| Compound | Space group | System | Method | Remark | Result | lab value |
|---|---|---|---|---|---|---|
| UCu2Si2(100) surface | I4/mmm, no. 139 | 3.9 Å slab | LDA | doubtful: the result may have an error that comes from the set-up or the analysis | largest on-site spin moment 2.196 μ_B | - |
| Nb2WReSe8 | Pmm2 | neutral Re-on-Nb antisite (site 2 of 2), 24-atom cell | r2SCAN+rVV10 | - | largest on-site spin moment 0.303 μ_B | - |
| CoAl2S4 | I4_1/amd, no. 141 | - | LDA | not the ground state | largest on-site spin moment 2.105 μ_B | - |
| Ti5Cr3N8 | P4mm | - | HSE06 | - | largest on-site spin moment 2.490 μ_B | - |
| Ca2RhF8(001) surface | C2/m, no. 12 | 12.7 Å slab | HSE12s | - | largest on-site spin moment 0.706 μ_B | - |
| TcCl3 | R-3m, no. 166 | point defect Fe_Tc, 1/6 substitution | r2SCAN+rVV10 | doubtful: the cells may be in different spin or electronic states, so their differences needn't come from the stated change | largest on-site spin moment 3.296 μ_B | - |
| GdGaO3 | C2/m | - | PBEsol+SOC | - | largest on-site spin moment 6.733 μ_B; magnitude of the largest atomic orbital magnetic moment 0.016 μ_B | - |
| Y3RuO7 | C222_1, no. 20 | - | PBEsol | not the ground state | largest on-site spin moment 1.642 μ_B | - |
| SrCa2Te3 | P-3m1, no. 164 | point defect P_Te (next to 6 Ca), 16.7% P-doped | mBEEF | doubtful: differences from other cells or methods may come from unequal k-meshes, smearings or other settings | largest on-site spin moment 0.327 μ_B | - |
| In2MnTeO8 | Cmmm, no. 65 | - | LDA+U | - | largest on-site spin moment 3.031 μ_B | - |
| tetragonal perovskite KMnF3 | I4/mcm, no. 140 | - | PBEsol | not the ground state | largest on-site spin moment 4.563 μ_B; MAE (positive for easy axis) 0.000 meV/atom; magneto-crystalline anisotropy energy (MAE) per volume (positive values favour an easy axis) -0.005 MJ/m³; μ_orb of the most magnetic element 0.000 μ_B | KMnF3 (Pnma): ordered moment 4.8 μB (for Mn, 10 K, neutron powder diffraction) |
| FrRhF6 | R-3 | (11-20) surface, 4.0 Å film | r2SCAN | - | largest on-site spin moment 1.124 μ_B | - |
| Li9Mg2CoO3 | P-3m1, no. 164 | - | r2SCAN | - | largest on-site spin moment 1.899 μ_B | - |
| Tl2ReCl2Br4 | C2/m | - | PBEsol | not the ground state | largest on-site spin moment 1.858 μ_B | - |
| BaFe2B2O7 | R32, no. 155 | - | r2SCAN | not the ground state | largest on-site spin moment 3.851 μ_B | - |
| K3ReH6 | Fm-3m, no. 225 | - | PBEsol+SOC | - | largest on-site spin moment 1.654 μ_B; magnitude of the largest atomic orbital magnetic moment 0.519 μ_B | - |
| ScGe2TaO8 | I-4m2, no. 119 | point defect H_i⁰, 24-atom supercell | LDA | doubtful: differences from other cells or methods may come from unequal k-meshes, smearings or other settings | largest on-site spin moment 0.509 μ_B | - |
| RbLiRhF6(11-20) surface | P312, no. 149 | 10.5 Å slab | PBEsol | - | largest on-site spin moment 0.611 μ_B | - |
| CoCu7(010) surface | P2_1/m, no. 11 | 3.7 Å slab | HSEsol | doubtful: the result may have an error that comes from the set-up or the analysis | largest on-site spin moment 2.180 μ_B | - |
| Cs4RhO4(100) surface | I4/m, no. 87 | 8.6 Å slab | WC | not the ground state | largest on-site spin moment 1.498 μ_B | - |
| Ti4CrC2N3 | R3m, no. 160 | point defect F_N (site 1 of 3), 1/12 substitution | HSE06 | - | largest on-site spin moment 2.534 μ_B | - |
| FrVTe2(001) surface | C2/c, no. 15 | 5.6 Å slab | r2SCAN+D3(BJ) | - | largest on-site spin moment 2.190 μ_B | - |
| InZnVF6(11-20) surface | P312, no. 149 | 8.0 Å slab | HSE06 | - | largest on-site spin moment 1.644 μ_B | - |
| Eu2Hf2O7 | Fd-3m | - | HSE06 | - | largest on-site spin moment 5.975 μ_B | - |
| CrGaF4 | C2/c | - | r2SCAN+rVV10 | - | largest on-site spin moment 2.552 μ_B | - |
| MnBr2 | P63mc | sheet, 1 layer | HSE06 | - | largest on-site spin moment 4.553 μ_B | - |
| RbLiSnF6 | P312 | neutral H interstitial, 27-atom cell | HSE06 | doubtful: two programs disagree under PBEsol | largest on-site spin moment 0.173 μ_B | - |
| NiTi2O5(001) surface | Cmcm, no. 63 | 4.9 Å slab | LDA+U | - | largest on-site spin moment 1.706 μ_B | - |
| MgCd3Sn2O8 | Imm2, no. 44 | point defect In_Sn, 1/4 substitution | r2SCAN | - | largest on-site spin moment 0.178 μ_B | - |
| AgCuF3(100) surface | Pnma, no. 62 | 11.1 Å slab | HSE06 | - | largest on-site spin moment 0.851 μ_B | - |
| RbBC4N4 | I4_1/a, no. 88 | point defect Ge_B, 1/4 substitution | BEEF-vdW | doubtful: the cell's symmetry or starting geometry may have kept it from a lower structure | largest on-site spin moment 0.174 μ_B | - |
| Gd2SCl4(001) surface | C2/c, no. 15 | 10.3 Å slab | r2SCAN | - | largest on-site spin moment 6.994 μ_B | - |